DFT results

Na2MgVF7 (Imma)
functional: PBE+U
unit cell dimension a: 7.314 angstrom
lattice parameter b: 10.43 angstrom
lattice parameter c: 7.570 angstrom
measured: a = 7.24, b = 10.3, c = 7.45 Å (powder, on the paper's own axes)

CoCu3 (Pm-3m)
functional: PBEsol
unit cell dimension a: 3.539 angstrom
D_calc: 9.346 g/cm^3
average nearest-neighbor distance: 2.503 angstrom

ordered Ta0.5Nb0.5N (Amm2)
functional: PBEsol
unit cell dimension a: 5.731 angstrom
lattice parameter b: 2.930 angstrom
lattice parameter c: 15.22 angstrom
D_calc: 11.77 g/cm^3
average nearest-neighbor distance: 2.210 angstrom

La2YAl3O9 (Cmmm), -1.6% biaxial strain in the (001) plane
functional: PBE
unit cell dimension a: 5.270 angstrom
lattice parameter b: 15.79 angstrom
lattice parameter c: 3.830 angstrom
D_calc: 6.165 g/cm^3
average nearest-neighbor distance: 2.017 angstrom
shortest Al–neighbor distance in the first coordination shell: 1.854 angstrom

In5AlSb6 (Cm), +0.75% uniaxial strain along [010]
functional: PBE
unit cell dimension a: 24.05 angstrom
lattice parameter b: 4.686 angstrom
lattice parameter c: 8.003 angstrom
D_calc: 5.187 g/cm^3
average nearest-neighbor distance: 2.815 angstrom
shortest Sb–neighbor distance in the first coordination shell: 2.718 angstrom

CaCrZn6Al3 (P63/mmc)
functional: PBE
unit cell dimension a: 7.152 angstrom
lattice parameter c: 8.690 angstrom

Cs2SnBr2I4 (Imm2), -0.8% uniaxial strain along [001]
functional: PBE
unit cell dimension a: 8.420 angstrom
lattice parameter b: 11.85 angstrom
lattice parameter c: 8.276 angstrom
D_calc: 4.231 g/cm^3
average nearest-neighbor distance: 3.093 angstrom
shortest Cs–neighbor distance in the first coordination shell: 4.108 angstrom

ordered GaP0.25As0.25Sb0.5 (Cm), -2% biaxial strain in the (001) plane
functional: PBE
unit cell dimension a: 13.57 angstrom
lattice parameter b: 4.106 angstrom
lattice parameter c: 7.340 angstrom
D_calc: 5.171 g/cm^3
average nearest-neighbor distance: 2.471 angstrom
shortest P–neighbor distance in the first coordination shell: 2.376 angstrom

In3Al2As5 (R3m), -1% biaxial strain in the (0001) plane
functional: r2SCAN
unit cell dimension a: 4.152 angstrom
lattice parameter c: 51.80 angstrom
D_calc: 4.979 g/cm^3
average nearest-neighbor distance: 2.529 angstrom
shortest As–neighbor distance in the first coordination shell: 2.445 angstrom
first-shell As bond distance (max.): 2.647 angstrom

Mo6PbS8 Chevrel phase, -3% biaxial strain in the (0001) plane
functional: PBEsol
unit cell dimension a: 8.814 angstrom
lattice parameter c: 11.65 angstrom
D_calc: 6.605 g/cm^3
average nearest-neighbor distance: 2.419 angstrom
shortest Mo–neighbor distance in the first coordination shell: 2.370 angstrom
first-shell Mo bond distance (max.): 2.773 angstrom
measured: unstrained Mo6PbS8 (R-3): a = 9.198, c = 11.442 Å (diffraction); unstrained Mo6PbS8 (Chevrel, R-3): density = 6.18 g/cm³

CoZn2O3 (Cmc21), spins ferromagnetic
functional: PBE
unit cell dimension a: 3.265 angstrom
lattice parameter b: 17.04 angstrom
lattice parameter c: 5.280 angstrom
D_calc: 5.373 g/cm^3
average nearest-neighbor distance: 1.990 angstrom

RhCu (Pmma)
functional: PBE
unit cell dimension a: 4.341 angstrom
lattice parameter b: 2.687 angstrom
lattice parameter c: 4.555 angstrom
D_calc: 10.40 g/cm^3
average nearest-neighbor distance: 2.605 angstrom
smallest separation between any rhodium atom and another atom: 2.613 angstrom

ordered Sn0.5Si0.25Ge0.25O2 (P1), -0.8% biaxial strain in the (010) plane
functional: PBEsol
unit cell dimension a: 5.185 angstrom
lattice parameter b: 5.245 angstrom
lattice parameter c: 9.073 angstrom
D_calc: 3.598 g/cm^3
average nearest-neighbor distance: 1.782 angstrom
shortest Ge–neighbor distance in the first coordination shell: 1.746 angstrom

ordered Cd0.5Zn0.5Se0.5Te0.5 (P3m1)
functional: PBE
unit cell dimension a: 4.361 angstrom
lattice parameter c: 7.150 angstrom
D_calc: 5.419 g/cm^3
average nearest-neighbor distance: 2.582 angstrom
shortest Zn–neighbor distance in the first coordination shell: 2.487 angstrom
first-shell Zn bond distance (max.): 2.673 angstrom

AgLiCl2 (R-3m), +1% uniaxial strain along [0001]
functional: PBEsol
unit cell dimension a: 3.709 angstrom
lattice parameter c: 18.66 angstrom
D_calc: 4.161 g/cm^3
average nearest-neighbor distance: 2.611 angstrom
shortest Ag–neighbor distance in the first coordination shell: 2.723 angstrom
first-shell Ag bond distance (max.): 2.723 angstrom

wurtzite zinc selenide
functional: PBEsol
unit cell dimension a: 3.974 angstrom
lattice parameter c: 6.530 angstrom
D_calc: 5.368 g/cm^3
average nearest-neighbor distance: 2.437 angstrom
shortest Se–neighbor distance in the first coordination shell: 2.437 angstrom
first-shell Se bond distance (max.): 2.442 angstrom
measured: a = 4, c = 6.54 Å (hexagonal), density = 5.26 g/cm³ (wurtzite, 300 K)

ordered PbSn4Se2.5Te2.5 (Cm), -2.4% biaxial strain in the (001) plane
functional: r2SCAN
unit cell dimension a: 31.23 angstrom
lattice parameter b: 4.287 angstrom
lattice parameter c: 9.147 angstrom
D_calc: 6.570 g/cm^3
average nearest-neighbor distance: 2.938 angstrom
shortest Se–neighbor distance in the first coordination shell: 2.824 angstrom

Pb2TiSnO6 (P4mm), +1% uniaxial strain along [001]
functional: PBEsol
unit cell dimension a: 3.981 angstrom
lattice parameter c: 8.256 angstrom
D_calc: 8.593 g/cm^3
average nearest-neighbor distance: 2.076 angstrom
shortest O–neighbor distance in the first coordination shell: 1.809 angstrom
first-shell O bond distance (max.): 2.148 angstrom

Bi4PO4I (C2/m), -0.75% biaxial strain in the (001) plane
functional: PBEsol
unit cell dimension a: 12.61 angstrom
lattice parameter b: 3.832 angstrom
lattice parameter c: 8.193 angstrom
D_calc: 9.204 g/cm^3
average nearest-neighbor distance: 2.413 angstrom
shortest O–neighbor distance in the first coordination shell: 2.215 angstrom

ordered Ta0.5Nb0.5Al3 (C2/m)
functional: PBEsol
unit cell dimension a: 9.353 angstrom
lattice parameter b: 3.827 angstrom
lattice parameter c: 7.653 angstrom
D_calc: 5.790 g/cm^3
average nearest-neighbor distance: 2.704 angstrom
lattice parameter β (conventional cell): 114.2 degrees

V2CrTa3C6 (C2/m), +0.8% biaxial strain in the (100) plane
functional: PBEsol
unit cell dimension a: 9.881 angstrom
lattice parameter b: 3.086 angstrom
lattice parameter c: 8.639 angstrom
D_calc: 10.67 g/cm^3
average nearest-neighbor distance: 2.126 angstrom
shortest Cr–neighbor distance in the first coordination shell: 2.100 angstrom

orthorhombic potassium thioantimonate, +1% biaxial strain in the (001) plane
functional: PBE
unit cell dimension a: 11.01 angstrom
lattice parameter b: 11.66 angstrom
lattice parameter c: 7.793 angstrom
D_calc: 2.438 g/cm^3
average nearest-neighbor distance: 2.697 angstrom
shortest S–neighbor distance in the first coordination shell: 2.369 angstrom
measured: K3SbS4 (Cmc21): a = 10.712, b = 11.289, c = 7.705 Å (diffraction, on the paper's own axes)

WSnO4 (Pnna), +2% biaxial strain in the (100) plane
functional: PBEsol
unit cell dimension a: 5.519 angstrom
lattice parameter b: 11.98 angstrom
lattice parameter c: 5.080 angstrom
D_calc: 7.248 g/cm^3
average nearest-neighbor distance: 1.920 angstrom
shortest Sn–neighbor distance in the first coordination shell: 2.207 angstrom
measured: WSnO4 (Pnna): a = 5.627, b = 11.649, c = 4.997 Å (diffraction, on the paper's own axes)

zirconium nitride (ZrN) (P63/mmc), -1.5% biaxial strain in the (0001) plane
functional: PBE
unit cell dimension a: 3.146 angstrom
lattice parameter c: 5.536 angstrom
D_calc: 7.365 g/cm^3
average nearest-neighbor distance: 2.284 angstrom
shortest N–neighbor distance in the first coordination shell: 2.284 angstrom
first-shell N bond distance (max.): 2.284 angstrom
measured: unstrained ZrN (NaCl type, Fm-3m): density = 7.349 g/cm³ (X-ray density)

BePr3PSe4 (P-43m), at 2 GPa
functional: PBEsol
unit cell dimension a: 6.132 angstrom
D_calc: 5.608 g/cm^3
average nearest-neighbor distance: 2.488 angstrom
shortest Be–neighbor distance in the first coordination shell: 2.145 angstrom
first-shell Be bond distance (max.): 2.145 angstrom
volume change: -3.087 %

LiMnAs (P4/nmm), +2% uniaxial strain along [110]
functional: PBEsol
unit cell dimension a: 3.714 angstrom
lattice parameter c: 6.324 angstrom
D_calc: 5.210 g/cm^3
average nearest-neighbor distance: 2.482 angstrom
shortest Li–neighbor distance in the first coordination shell: 2.660 angstrom
first-shell Li bond distance (max.): 2.844 angstrom
measured: unstrained LiMnAs (LiMnP type, P4/nmm): density = 4.02 g/cm³ (measured density)

tetragonal barium titanate
functional: PBEsol
unit cell dimension a: 3.967 angstrom
lattice parameter c: 4.070 angstrom
D_calc: 6.044 g/cm^3
average nearest-neighbor distance: 2.089 angstrom
shortest Ba–neighbor distance in the first coordination shell: 2.788 angstrom
first-shell Ba bond distance (max.): 2.897 angstrom
measured: a = 3.989, c = 4.029 Å (tetragonal perovskite type), density = 6.02 g/cm³ (tetragonal, calculated from crystal structure)

Ni2CuAl3 (P4mm), +1.6% uniaxial strain along [001]
functional: PBEsol
unit cell dimension a: 3.005 angstrom
lattice parameter c: 8.273 angstrom
D_calc: 5.819 g/cm^3
average nearest-neighbor distance: 2.450 angstrom
shortest Ni–neighbor distance in the first coordination shell: 2.386 angstrom
first-shell Ni bond distance (max.): 3.005 angstrom

ordered Hf0.2Zr0.4Ti0.4N (C2/m), -1% biaxial strain in the (001) plane
functional: PBE
unit cell dimension a: 9.865 angstrom
lattice parameter b: 4.429 angstrom
lattice parameter c: 7.047 angstrom
D_calc: 7.965 g/cm^3
average nearest-neighbor distance: 2.181 angstrom
shortest N–neighbor distance in the first coordination shell: 2.157 angstrom

GaAl6As6Sb (R3m), -1% biaxial strain in the (0001) plane
functional: PBE
unit cell dimension a: 4.065 angstrom
lattice parameter c: 70.75 angstrom
D_calc: 3.951 g/cm^3
average nearest-neighbor distance: 2.490 angstrom
shortest Al–neighbor distance in the first coordination shell: 2.479 angstrom
first-shell Al bond distance (max.): 2.585 angstrom

In4TeSeS2 (P3m1), +3% biaxial strain in the (0001) plane
functional: PBE+D3(BJ)
unit cell dimension a: 4.158 angstrom
lattice parameter c: 16.09 angstrom
D_calc: 5.032 g/cm^3
average nearest-neighbor distance: 2.676 angstrom
shortest S–neighbor distance in the first coordination shell: 2.608 angstrom
first-shell S bond distance (max.): 2.608 angstrom

RbNaCO3 (P3m1), -0.5% uniaxial strain along [0001]
functional: PBEsol
unit cell dimension a: 5.558 angstrom
lattice parameter c: 7.064 angstrom
D_calc: 2.960 g/cm^3
average nearest-neighbor distance: 1.753 angstrom
shortest Na–neighbor distance in the first coordination shell: 2.409 angstrom
first-shell Na bond distance (max.): 3.417 angstrom